DFT results

Task: estimate the r2SCAN+rVV10 result for CsEuScF7 (space group Cmcm).
Answer: volume per atom 16.6 Å^3/atom

Task: estimate the r²SCAN result for Be₂C₄Mo₂Ti (space group R-3m, rhombohedral).
Answer: volume per atom 9.0 Å^3/atom

Q: What does r²SCAN give for O₄Ra₂Si (space group Pnma, orthorhombic)?
A: The volume per atom is 17.2 Å^3/atom.

Q: What does r²SCAN give for CrLiMnS₃ (space group R3c, rhombohedral)?
A: The volume per atom is 15.8 Å^3/atom.

Task: estimate the r²SCAN result for Cu₂O₅V (space group P-3m1, trigonal).
Answer: volume per atom 10.6 Å^3/atom

Q: What does r2SCAN+rVV10 give for I₂O₃Si₂ (space group P321, trigonal)?
A: The volume per atom is 27.1 Å^3/atom.

Q: What does r2SCAN+rVV10 give for Br₆PoRu (space group P-31m, trigonal)?
A: The volume per atom is 30.8 Å^3/atom.

Task: estimate the r²SCAN result for Nb₂O₅Si (space group P-1, triclinic).
Answer: volume per atom 12.4 Å^3/atom

Q: What does r²SCAN give for Bi₂O₇Pt₂ (space group Fd-3m, cubic)?
A: The volume per atom is 12.9 Å^3/atom.
Experimentally, it has a volume of 12.68 Å³/atom (diffraction).

Q: What does r2SCAN+rVV10 give for GaLiO₂ (space group I-42d, tetragonal)?
A: The volume per atom is 10.6 Å^3/atom.
Experimentally, GaLiO2 (Pna21) has a volume of 10.75 Å³/atom (diffraction).

Q: What does r2SCANh give for Ca₂Fe₂NaNb₂O₁₂Y (space group Cc, monoclinic)?
A: The volume per atom is 11.6 Å^3/atom.

Q: What does r2SCAN+rVV10 give for AgZnAs (space group F-43m)?
A: The volume per atom is 18.5 Å^3/atom.

Q: What does r2SCAN+U give for MnTcO3 (space group R3c)?
A: The volume per atom is 11.1 Å^3/atom.

Q: What does r²SCAN give for InPt₂Y (space group Fm-3m, cubic)?
A: The volume per atom is 19.3 Å^3/atom.

Task: estimate the r2SCAN+rVV10 result for As₄Nb₃ (space group Pnma, orthorhombic).
Answer: volume per atom 18.2 Å^3/atom

Task: estimate the r²SCAN result for BGa₆ (space group P6₃/mcm, hexagonal).
Answer: volume per atom 17.6 Å^3/atom

Task: estimate the r²SCAN result for CsPO3 (space group P21/c).
Answer: volume per atom 18.7 Å^3/atom

Q: What does r2SCAN+rVV10 give for AgCu₂P₂ (space group Cmcm, orthorhombic)?
A: The volume per atom is 16.7 Å^3/atom.

Q: What does r2SCAN+rVV10 give for S₅SiTi₂ (space group R-3m, rhombohedral)?
A: The volume per atom is 19.4 Å^3/atom.

Task: estimate the r2SCAN+rVV10 result for S₅Sb₂Si (space group P-1, triclinic).
Answer: volume per atom 28.5 Å^3/atom

Q: What does r2SCAN+rVV10 give for As₂GePd (space group P2₁/c, monoclinic)?
A: The volume per atom is 19.7 Å^3/atom.

Task: estimate the r2SCAN+rVV10 result for AgNbS₂ (space group P-6m2, hexagonal).
Answer: volume per atom 18.9 Å^3/atom

Task: estimate the r²SCAN result for Rb2NaMnH6 (space group Fm-3m).
Answer: volume per atom 14.8 Å^3/atom

Task: estimate the r2SCAN+U result for CaMoNiO₆ (space group P-1, triclinic).
Answer: volume per atom 11.7 Å^3/atom

Task: estimate the r²SCAN result for MnZr3N5 (space group C2/m).
Answer: volume per atom 13.3 Å^3/atom

Q: What does r2SCAN+rVV10 give for Rh₂Se₃ (space group Pbcn, orthorhombic)?
A: The volume per atom is 18.1 Å^3/atom.

Q: What does r²SCAN give for BO₆PdTa (space group C2/c, monoclinic)?
A: The volume per atom is 9.9 Å^3/atom.

Q: What does r²SCAN give for NdO₆RbTa₂ (space group P-62c, hexagonal)?
A: The volume per atom is 13.6 Å^3/atom.

Task: estimate the r²SCAN result for N₆TaTi₂V (space group C2/m, monoclinic).
Answer: volume per atom 13.0 Å^3/atom

Task: estimate the r²SCAN result for Mg₃S₅Sr₂ (space group Pmn2₁, orthorhombic).
Answer: volume per atom 24.7 Å^3/atom

Task: estimate the r²SCAN result for B₃Zr₇ (space group R-3m, rhombohedral).
Answer: volume per atom 17.5 Å^3/atom

Q: What does r²SCAN give for N₃SnSr₂Y (space group P2₁/m, monoclinic)?
A: The volume per atom is 18.7 Å^3/atom.